Simulation summary

crystal & symmetry & case & functional & remark & result & experiment \\
\hline
orthorhombic BaPd$_3$Hg$_2$ & No. 47 & treated as non-magnetic & DFT-r2SCAN & - & volume 22 Å³ per atom & - \\
α-PdBi$_2$ & No. 12 & (0 0 1) slab & DFT-r2SCAN & - & work function 4.2 eV & - \\
triclinic Cu$_5$O$_2$(PO$_4$)$_2$ & No. 2 & - & DFT-r2SCAN & - & net magnetic moment 0.0 μB per atom & - \\
hexagonal Hf$_3$Nb$_2$Ga$_3$ & No. 193 & - & DFT-r2SCAN & - & formation energy -0.5 eV per atom & - \\
orthorhombic Bi$_2$In$_4$O$_9$ & No. 55 & - & DFT-HSE06 & - & calculated least direct gap 3.75 eV & - \\
orthorhombic Sm$_3$InS$_6$ & No. 58 & - & DFT-HSE06 & 4f levels left out & calculated band gap 1.8 eV & - \\
triclinic Na$_{32}$Mn$_7$NbO$_{32}$ & No. 1 & - & r2SCAN+U & - & formation energy -1.8 eV per atom & - \\
monoclinic NiRuS$_4$ & No. 14 & - & DFT-r2SCAN & - & net magnetic moment 0.0 μB per atom & - \\
trigonal Sr$_3$YMg$_8$(PO$_4$)$_8$ & No. 143 & - & PBE0 & the magnetic order is undecided & largest atomic moment 0.09 μB; magnetisation 0.02 T & - \\
Dy5S4 & R-3m & - & DFT-r2SCAN & - & density 7.72 g/cm³; energy above competing phases 25 meV/atom; states at Fermi level 0.53 per eV per atom & - \\
Cu8AlSi2 & P-3m1 & (0001) surface & DFT-r2SCAN & - & surface energy 1.1 J/m² & - \\
triclinic CaSi$_2$B$_2$O$_8$ & No. 2 & (1 -1 0) slab & HSE06, as a correction to r2SCAN & - & electron affinity by HSE06 -0.83 eV; ionisation energy by HSE06 7.21 eV & - \\
Mo & - & - & r2SCAN+rVV10 & - & formation energy 0.0 eV per atom & - \\
layered perovskite K$_2$MgF$_4$ & - & - & r2SCAN+rVV10 & - & shear modulus 29 GPa; Young's modulus 74 GPa & - \\
SrSc2O4 & Cmcm & - & DD-r2SCANH with spin-orbit coupling & - & calculated band gap 5.5 eV & - \\
tetragonal In$_2$GeSe & No. 122 & - & evGW0 & - & calculated band gap 0.4 eV & - \\
tetragonal Y$_5$NiS$_4$ & No. 87 & - & DFT-r2SCAN & - & net magnetic moment 0.0 μB per atom & - \\
triclinic Sr$_5$Ti$_2$N$_6$ & No. 2 & - & DFT-HSE06 & - & calculated least direct gap 2.73 eV; calculated band gap with spin-orbit coupling 2.41 eV & - \\
rhombohedral ordered ZnTe$_{0.2}$Se$_{0.8}$ & No. 160 & - & r2SCAN+rVV10 & - & shear modulus 29 GPa; Young's modulus 75 GPa & - \\
rhombohedral InGaAsP & No. 160 & (11-20) slab & DFT-r2SCAN & - & surface energy 0.7 J/m² & - \\
tetragonal Hg$_3$BeSe$_4$ & No. 121 & - & the study of doping limits (r2SCAN+rVV10, against HSE06's band edges) & - & n-type doping limit below the conduction-band bottom -0.34 eV; p-type doping limit above the valence-band top -0.15 eV & - \\
Cd2OSe & I-42d & - & DFT-r2SCAN & - & volume 22 Å³ per atom & - \\
rhombohedral Sb$_2$Te$_3$ & - & - & r2SCAN+rVV10 & - & density 6.30 g/cm³; energy above competing phases -36 meV/atom; cohesive energy 2.73 eV/atom & density 6.44 g/cm³ (298 K), cohesive energy 2.53 eV per atom (heats of formation) \\
orthorhombic BaAg$_2$SiS$_4$ & No. 23 & - & DD-RSH-CAM with spin-orbit coupling & - & calculated band gap 2.5 eV & BaAg2SiS4 (I-42m): band gap 2.2 eV (powder, diffuse reflectance) \\